Task: estimate the rVV10 result for O'3-NaNiO2 (C2/m).
Answer: ΔHf -1.3 eV per atom

Task: estimate the LDA result for orthorhombic Na2W2O7 (Cmce, orthorhombic).
Answer: ΔHf -2.4 eV per atom
As measured, Na2W2O7 (Cmce) has a formation enthalpy of -574.8 kcal/mol (298 K).

Q: What does SCAN give for monoclinic K2SiO3 (P21/c, monoclinic)?
A: The ΔHf is -2.6 eV per atom.
In the lab, K2SiO3 (orthorhombic) shows a formation enthalpy of -1589.9 kJ/mol (298 K).

Task: estimate the vdW-DF2 result for Heusler Ru2MnGa (Fm-3m).
Answer: ΔHf -0.2 eV per atom

Q: What does rev-vdW-DF2 give for beta-Ti3Au?
A: The ΔHf is -0.4 eV per atom.

Q: What does r²SCAN0 give for CsCl-type RhAl?
A: The ΔHf is -1.5 eV per atom.
When RhAl (Pm-3m) is measured, the formation enthalpy is -212.7 kJ/mol (powder, direct synthesis calorimetry).

Task: estimate the LDA result for fluorite-type LaH2 (Fm-3m, cubic).
Answer: ΔHf -0.8 eV per atom
In the lab, LaH2 (Fm-3m) shows a formation enthalpy of -208 kJ/mol (roughly).

Q: What does LDA give for Ba3Dy2P4S16 (Pbcn)?
A: The ΔHf is -1.2 eV per atom.

Q: What does LAK give for hexagonal BaMnO3 (P63mc, hexagonal)?
A: The ΔHf is -2.6 eV per atom.

Q: What does r²SCAN give for ScAu2 (I4/mmm)?
A: The ΔHf is -0.9 eV per atom.
Experimentally, ScAu2 (I4/mmm) has a formation enthalpy of -250.2 kJ/mol (high-temperature direct synthesis calorimetry).

Q: What does rev-vdW-DF2 give for tetragonal CaC2 (I4/mmm, tetragonal)?
A: The ΔHf is -0.1 eV per atom.
As measured, it has a formation enthalpy of -62.7 kJ/mol (298 K).

Q: What does MS2 give for cubic HoPt3 (Pm-3m, cubic)?
A: The ΔHf is -1.0 eV per atom.

Q: What does optB86b-vdW give for Mo5Ge3 (P63/mcm)?
A: The ΔHf is 0.0 eV per atom.

Task: estimate the r²SCAN+rVV10 result for Heusler Ni2MnSn (Fm-3m, cubic).
Answer: ΔHf -0.3 eV per atom
In experiments on it, the formation enthalpy is -119 kJ/mol (give or take 0.03, by high-temperature direct reaction calorimetry).

Task: estimate the r²SCAN result for α-MnS.
Answer: ΔHf -1.1 eV per atom
In the lab, it shows a formation enthalpy of -214 kJ/mol (298 K, thermochemical tables).

Task: estimate the OFR2 result for Ag2GeS3 (Cmc21).
Answer: ΔHf -0.2 eV per atom
In experiments on it, the formation enthalpy is -198 kJ/mol, or -0.342 eV/atom (298 K, EMF).

Task: estimate the r²SCANh result for sinoite (Si2ON2).
Answer: ΔHf -1.9 eV per atom
Measurements on it find a formation enthalpy of -887.5 kJ/mol (sinoite, 298.15 K).

Task: estimate the r²SCAN result for hexagonal NbB2.
Answer: ΔHf -0.8 eV per atom
In experiments on it, the formation enthalpy is -0.8841 eV/atom (298 K, fluorine bomb calorimetry).

Q: What does HSE06 give for 1T-ZrS2?
A: The ΔHf is -1.7 eV per atom.
In the lab, it shows a formation enthalpy of -577.4 kJ/mol (hexagonal, 298 K).

Q: What does PBE+D3 give for zinc-blende CdSe (F-43m, cubic)?
A: The ΔHf is -0.6 eV per atom.
As measured, CdSe (α, P63mc) has a formation enthalpy of -0.7068 eV/atom (298.15 K, emf).

Task: estimate the SCAN result for cubic Cd4As2Br3 (Pa-3, cubic).
Answer: ΔHf -0.6 eV per atom

Q: What does r²SCAN-L give for cubic PrAs (Fm-3m, cubic)?
A: The ΔHf is -1.7 eV per atom.
Experiment gives it a formation enthalpy of -73.4 kcal/mol (NaCl structure).

Task: estimate the r²SCAN+rVV10 result for Cs3Bi2Br9 (P-3m1).
Answer: ΔHf -1.4 eV per atom

Q: What does HSE06 give for tetragonal YAg2 (I4/mmm, tetragonal)?
A: The ΔHf is -0.3 eV per atom.
Experiment gives it a formation enthalpy of -79.8 kJ/mol (high-temperature direct synthesis calorimetry).

Q: What does optB88-vdW give for trigonal CoBr2 (P-3m1, trigonal)?
A: The ΔHf is -0.3 eV per atom.
When it is measured, the formation enthalpy is -220.9 kJ/mol, or -0.7632 eV/atom (C6, 298 K).

Q: What does BEEF-vdW give for lacunar spinel GaV4Se8 (F-43m, cubic)?
A: The ΔHf is -0.7 eV per atom.

Q: What does PBEsol give for CsTmCdTe3 (Cmcm)?
A: The ΔHf is -1.1 eV per atom.

Q: What does HSE06, corrected for spin-orbit coupling give for tetragonal Pb4Ga4GeS12 (P-421c, tetragonal)?
A: The ΔHf is -0.6 eV per atom.

Task: estimate the r²SCAN+rVV10 result for beta-PbO2 (P42/mnm).
Answer: ΔHf -1.0 eV per atom
Measurements on it find a formation enthalpy of -66.12 kcal/mol (β, 298 K).

Q: What does PBEsol give for monoclinic Rb2Zn3(SeO3)4 (P21/c, monoclinic)?
A: The ΔHf is -1.3 eV per atom.

Task: estimate the r²SCAN result for 1T-PtS2.
Answer: ΔHf -0.5 eV per atom
Experimentally, it has a formation enthalpy of -108.8 kJ/mol.

Task: estimate the r²SCAN result for MnP-type CrAs.
Answer: ΔHf -0.4 eV per atom